Computed values

Task: estimate the r²SCAN result for the (131) surface of SrIrO3 (Cmcm).
Answer: work function 3.69 eV
Experiment gives SrIrO3 (orthorhombic perovskite, Pnma) a work function of 5.3 eV (film, XPS secondary electron cut-off).